formula  symmetry  measured  method  remark  result
ferric bromide  R3̄  -  r2SCAN+U+rVV10  -  magnetic moment 0.00 μB/atom
UAgYS₄  Imma  -  r2SCAN+rVV10  -  electrons per atom (filled shells, Ag 4d) 9.8; band centre from the Fermi level (filled shells, Ag 4d) -3.98 eV; electrons per atom (filled shells, Y 4d) 1.7; electrons per atom (filled shells, U 6d) 2.3; electrons per atom (filled shells, U 5f) 2.8; band centre from the Fermi level (filled shells, U 5f) -1.43 eV
Ga₃InAu₄Y₂  P4̄m2  -  r2SCAN meta-GGA  -  plasma frequency 5.49 eV; rms Fermi velocity 7.42 ×10⁵ m/s; resistivity times mean free path 12.9 ×10⁻¹⁶ Ω m²; lowest plasma frequency 5.26 eV; highest plasma frequency 5.60 eV; resistivity times mean free path along best axis 12.2 ×10⁻¹⁶ Ω m²
C5H12CdCl3N  Cc  -  r2SCAN+rVV10  -  distance to the next valence band 0.00 eV
Bi₂InCa₃N  Immm  -  r2SCAN+rVV10  -  elastic constant (C11) 86.8 GPa; elastic constant (C12) 31.9 GPa; elastic constant (C13) 30.5 GPa; elastic constant (C22) 116 GPa; elastic constant (C23) 17.2 GPa; elastic constant (C33) 104 GPa
Sn₂PuInCl₈  P1̄  -  r2SCAN+rVV10  -  magnetisation 0.16 T
CuTl₂RbO₂  Pnnm  -  r2SCAN with spin–orbit coupling  -  valence spin splitting 0.00 meV; valence spin splitting coefficient α 0.00 eV Å; conduction spin splitting 0.00 meV; conduction spin splitting coefficient α 0.00 eV Å
U₂CeTl₃Te₆  C2/m  -  r2SCAN+rVV10  -  volume 36.1 Å³/atom
Ga₂Ru₂La  I4/mmm  -  r2SCAN meta-GGA  -  states at the Fermi level per eV per atom of its element (La 5d) 0.25; states at the Fermi level per eV per atom of its element (La 4f) 0.082; states at the Fermi level per eV per atom of its element (Ru 4d) 1.02; states at the Fermi level per eV per atom of its element (Ga 4s) 0.026; states at the Fermi level per eV per atom of its element (Ga 4p) 0.41
Mn₂Ti₃Si₃  Cmcm  -  r2SCAN meta-GGA  -  electrons per atom (filled shells, Ti 3d) 3.0; band centre from the Fermi level (filled shells, Ti 3d) -1.82 eV; electrons per atom (filled shells, Mn 3d) 5.9; band centre from the Fermi level (filled shells, Mn 3d) -2.41 eV; electrons per atom (filled shells, Si 3p) 3.2; band centre from the Fermi level (filled shells, Si 3p) -3.60 eV
AuCuBa₂P₂  P6̄m2  -  r2SCAN+rVV10  -  permittivity at 633 nm (ε1) 15; permittivity at 633 nm (ε2) 11
Mg₇CuO₈  P4/mmm  -  HSE06 hybrid DFT  -  electron mass in the lightest direction 0.81 m_e; electron mass in the heaviest direction 6.5 m_e; electron density of states mass 0.88 m_e; effective density of conduction states at 300 K 2.1e+19 per cm³; hole mass 0.77 m_e; hole mass in the lightest direction 0.51 m_e
IrN₂Cl₄  P1̄  -  r2SCAN+rVV10  -  volume 21.8 Å³/atom
Zn₂NiSc  Cmcm  -  r2SCAN meta-GGA  -  mean Bader charge (Sc) 1.54 e; mean Bader charge (Ni) -0.91 e; mean Bader charge (Zn) -0.32 e
Ta₂Ge  Pnma  -  r2SCAN meta-GGA  -  mean interband ε2 from 800 to 2500 nm 40
SnV₄C₂Se  P6̄m2  -  r2SCAN meta-GGA  -  shear modulus 85.5 GPa; Young's modulus 217 GPa; Poisson ratio 0.27; density 6.85 g/cm³; hydrostatic bulk modulus 154 GPa; universal anisotropy index 0.01
MnZr₈  I4/mmm  -  r2SCAN meta-GGA  -  permittivity at 633 nm (ε1) -5.4; permittivity at 633 nm (ε2) 20
C₂₄H₃₇AuCl₄O₁₀  P1̄  -  HSE06 hybrid DFT  -  calculated band gap 1.17 eV
OsPbF₆  P1̄  -  HSE06 hybrid DFT  -  calculated least direct gap 2.30 eV
Gd2Co7-type Ni₇La₂  -  Ni7La2 (hexagonal Ce2Ni7 type, P63/mmc): Debye temperature 280 K (single crystal, calorimetric, relaxation calorimetry)  r2SCAN meta-GGA  metallic, and in good metals electrons carry most of the heat  bulk over shear modulus 2.75; longitudinal sound speed 4.73 km/s; transverse sound speed 2.34 km/s; mean sound speed 2.63 km/s; Debye temperature 320 K; minimum lattice thermal conductivity 0.87 W/(m K)
Y6BiSb2As3  C2/m  -  r2SCAN+rVV10  -  resistivity times mean free path along worst axis 73.3 ×10⁻¹⁶ Ω m²
alpha-ThC2  C2/c  -  r2SCAN meta-GGA  -  mean Bader basin volume (Th) 20.2 Å³; mean Bader basin volume (C) 13.4 Å³
PbCaLi₂F₈  I4̄  -  r2SCAN with spin–orbit coupling  -  valence spin splitting 3 meV; conduction spin splitting 0.00 meV
MoLaO₄  I4₁/a  -  r2SCAN+U  -  mean spins with what they induce (Mo) 1 μB
C₂₆H₂₂Cl₂IrN₆  P1̄  -  r2SCAN+rVV10  -  electrons per atom (filled shells, Ir 5d) 7.1; band centre from the valence band top (filled shells, Ir 5d) -3.30 eV; electrons per atom (filled shells, C 2p) 2.7; band centre from the valence band top (filled shells, C 2p) -5.47 eV; electrons per atom (filled shells, N 2p) 3.4; band centre from the valence band top (filled shells, N 2p) -5.74 eV
La2Pt4AuAl3  P-4m2  -  r2SCAN meta-GGA  -  states at Fermi level with spin-orbit coupling 0.42 per eV per atom
UK₂O₂I₄  C2/m  -  r2SCAN+rVV10 shifted to the HSE06 gap  -  calculated onset above band gap 0.03 eV; onset of direct absorption at 10 per μm 2.81 eV; direct absorption at 589 nm 0.00 per μm; efficiency of an ideal solar cell 0.5 μm thick by direct absorption 10.4 %
MgRhCuIn  F-43m  -  r2SCAN meta-GGA  -  colour CIELAB (L*) 74; colour CIELAB (a*) 6; colour CIELAB (b*) 13; colour CIELAB (C*) 14
Co₃ZnRb₂F₁₂  P1̄  -  HSE06 hybrid DFT  -  calculated band gap 1.57 eV
Al₄PdNiSr₂  Amm2  -  r2SCAN meta-GGA  -  unscreened plasma energy of free electrons 3.96 eV; least unscreened plasma energy over polarisations 3.31 eV; lowest plasmon 12.56 eV; plasmonic quality −ε1/ε2 at 633 nm 0.38; sunlight absorbed by an opaque piece 42 %; daylight through a 10 nm film 43 %
ZnCo₂Sc₂  Immm  -  r2SCAN meta-GGA  -  magnetic moment 0.00 μB/atom
Pt4Au5  I4/mmm  -  r2SCAN meta-GGA  -  resistivity times mean free path along worst axis 10.2 ×10⁻¹⁶ Ω m²